Within rev-vdW-DF2, HgTe in F-43m (remark: without LO-TO splitting) is found to have a highest zone-center phonon of 104 cm-1. When HgTe (zinc blende, F-43m) is measured, the highest zone-centre phonon is 116 cm⁻¹ (film, 1.5 K, resonant Raman scattering).
Within MACE-MPA-0 (machine-learned potential), tetragonal As1 Pt5 Si1 in No. 123 is found to have a volume of 16 Å³/atom.
tetragonal Cu2 In1 Pd2 Sn1 in No. 107 (biaxially strained by +1.6% in the (110) plane) was studied in HSE, where its density of states within about 0.2 eV of the Fermi level equals 0.290 states/eV per atom, its energy relative to the unstrained cell equals 5.429 meV/atom and its mean in-plane stress, positive in tension equals 2.946 GPa.
Within DFT-LDA, trigonal O6 Ru2 Sr1 in No. 162 (remark: without LO-TO splitting) is found to have a highest zone-center phonon of 672 cm-1. Measurements on it find a highest zone-centre phonon of 632.5 cm⁻¹ (layered hexagonal, Ru honeycomb, powder, 300 K, polarized Raman).
trigonal Al3 Cu4 Rh1 in No. 156 was studied in GGA-PBEsol, where its resistivity at 300 K equals 12 μΩ cm.
Within RS-DDH, ScAl2N3 in I-4m2 is found to have a computed smallest direct gap of 3.884 eV.
Within PET-OMAD-S (machine-learned potential), orthorhombic Ca1 Cd1 Cu4 O6 in No. 25 (biaxially strained by +3% in the (100) plane) is found to have an energy relative to the unstrained cell of 6.166 meV/atom and a mean in-plane stress, positive in tension of 2.639 GPa.
Within rVV10, trigonal Hf2 Te6 Ti1 in No. 164 is found to have a lowest optical phonon at the zone centre (negative if imaginary) of 18.86 cm⁻¹.